* MgHg3O4 (Amm2): PBEsol formation energy -0.82 eV per atom
* Ag2Co3Tm (P6/mmm, #191): PBEsol formation energy 0.20 eV per atom
* rutile VO2 (P42/mnm): PBE formation energy -2.34 eV per atom; vs lab value: formation enthalpy = -713 kJ/mol (tetragonal)
* Sn3Se4Te2 (P-3m1, #164): PBE (remark: doubtful: it includes the strain energy of another functional's geometry) formation energy -0.20 eV per atom
* Al2LuYO6 (P-3m1, #164): PBEsol formation energy -3.35 eV per atom
* Ir7GeSi (P3m1, #156): PBE formation energy 0.07 eV per atom
* CoInO3 (P6_3/mmc, #194): PW91 formation energy -1.23 eV per atom
* Fe2Pt2Ni3 (I4/mmm): PBEsol (remark: doubtful: it includes the strain energy of another functional's geometry) formation energy -0.03 eV per atom
* PdNa2As2 (Cmcm, #63): PBE formation energy -0.44 eV per atom
* Co3Fe2 (I4/mmm, #139): PET-OMat-S (machine-learned potential) formation energy -0.03 eV per atom
* ScIn3O6 (R3, #146): LDA (remark: doubtful: it includes the strain energy of another functional's geometry) formation energy -2.34 eV per atom
* Cr4HfSc (P-3m1, #164): PBE formation energy 0.04 eV per atom
* Nb2TaV3C6 (P-6, #174): optB88-vdW (remark: doubtful: it includes the strain energy of another functional's geometry) formation energy -0.08 eV per atom
* sodium bromide (P6_3/mmc, #194), started as P-62m: revPBE formation energy -1.66 eV per atom; vs lab value: NaBr (Fm-3m): formation enthalpy = -359.9 kJ/mol (298 K, thermochemical tables)
* TaMo2N3 (P-3m1): PET-MAD-S 1.6 (machine-learned potential) formation energy -0.71 eV per atom
* IrRb2F6 (P-3m1, #164): PBEsol (remark: doubtful: it includes the strain energy of another functional's geometry) formation energy -2.19 eV per atom